formula; symmetry; case; method; result; experiment
hexagonal Cs2Pt; P6_3/mmc, hexagonal; -; HSE06 hybrid DFT; computed direct band gap 2.644 eV; -
cubic FePd2Pt; F-43m, cubic; -; SevenNet-0 (machine-learned potential); cell volume per atom 14.7 Å³/atom; -
rhombohedral Ga2N7Sc5; R-3m, rhombohedral; +1.5% biaxial strain in the (0001) plane, other dimensions held; PET-OMat-S+D3(BJ) (machine-learned potential); "strain energy per atom 7.739 meV per atom; mean biaxial stress (tension positive) 7.479 GPa"; -
InAlN2; Cm; -; DFT (PBE); harmonic mean of the directional hole effective masses 0.363 m_0; -
trigonal AlAs2Ga2P; P3m1, trigonal; +1.5% biaxial strain in the (11-20) plane, other dimensions held; HSE06@PBE; computed direct band gap 1.577 eV; -
hexagonal GePt2; P6_3/mmc, hexagonal; -; DFT (PBE); density of electronic states g(E) within roughly 0.2 eV on either side of the Fermi level 0.527 states/eV per atom; -
HfTi3Si4; Pmmm; +1% biaxial strain in the (001) plane; DFT (PBE); "density of electronic states g(E) within roughly 0.2 eV on either side of the Fermi level 0.589 states/eV per atom; strain energy per atom 1.542 meV per atom; mean biaxial stress (tension positive) 1.688 GPa"; -
monoclinic ordered Hf0.25Ti0.75O2; Cm, monoclinic; +2.4% shear strain between [001] and [010]; GFN1-xTB (tight binding); computed direct band gap 2.065 eV; -
tetragonal Ru9Ta2W; P4/mmm, tetragonal; -; WC; computed Eg 0.00 eV; -
monoclinic O6Pb2SeTe; Pm, monoclinic; -; SevenNet-l3i5 (machine-learned potential); cell volume per atom 17.7 Å³/atom; -
monoclinic ordered WSe1.5S0.5; Cm, monoclinic; +0.8% biaxial strain in the (001) plane; r²SCAN+D3(BJ); "strain energy per atom 1.913 meV per atom; mean biaxial stress (tension positive) 1.966 GPa"; -
Sb2Se2Te; -; sheet; DFT (PBE); computed direct band gap 0.982 eV; -
ThCr2Si2-type As2BaNi2; -; +3% uniaxial strain along [001], other dimensions held; DFT (PBE); computed Eg 0.00 eV; unstrained As2BaNi2 (I4/mmm): band gap = 0 eV (metallic, no gap)
FeBC; P63mc; +0.5% biaxial strain in the (11-20) plane; DFT (PBE); out-of-plane strain ε⊥ for the (11-20) orientation -0.129 %; -
κ-Al2O3; -; +2.4% biaxial strain in the (010) plane, other dimensions held; DFT (PBE); computed direct band gap 4.367 eV; unstrained Al2O3 (sapphire, R-3c): band gap = 9.0 eV
SrZrPt4; F-43m; -; PET-MAD-S 1.6 (machine-learned potential); cell volume per atom 18.6 Å³/atom; -
Fe; I4/mmm; +3.38% shear strain between [110] and [001]; DFT (PBEsol); magnetic moment 0.00 Bohr magnetons per atom; Fe (bct, I4/mmm): saturation moment per atom = 2.2 μB (40 K, 0.8 nm film on MgO(001), Au capped, polarised neutron reflection)
trigonal MnPt2Se3; P-3m1, trigonal; -; r2SCAN meta-GGA; "density of electronic states g(E) within roughly 0.4 eV on either side of the Fermi level 0.266 states/eV per atom; spin polarisation near the Fermi level -31.77 %; maximum site-projected spin moment 4.257 Bohr magnetons"; -
Se4TaZr; -; free-standing 2D crystal; PW91; workfunction 4.99 eV; -
orthorhombic Co2Ni2PdPt3; Pmm2, orthorhombic; -1% biaxial strain in the (100) plane; optB88-vdW; "density of electronic states g(E) within roughly 0.2 eV on either side of the Fermi level 1.476 states/eV per atom; spin polarisation near the Fermi level -66.92 %; maximum site-projected spin moment 1.861 Bohr magnetons"; -
Pb2MgWO6; Fm-3m; -; HSE06 hybrid DFT; computed Eg 3.57 eV; -
tetragonal ordered KCl0.5Br0.5; P4/mmm, tetragonal; -; DFT (PBE); me* 0.42 m_0; -
rhombohedral Bi2S3; R-3m, rhombohedral; -; PBE+D3(BJ); me* 0.20 m_0; Bi2S3 (Pnma): electron mass = 0.76 m_e (polycrystal, 3.4e+19 carriers per cm³, 295 K)
orthorhombic ordered Sn0.5Ge0.5O2; Cmmm, orthorhombic; -; rigid-ion Morse (force field); "isotropic shear modulus μ (Hill approximation) 136.7 GPa; Hill Young's modulus EH 346.2 GPa"; -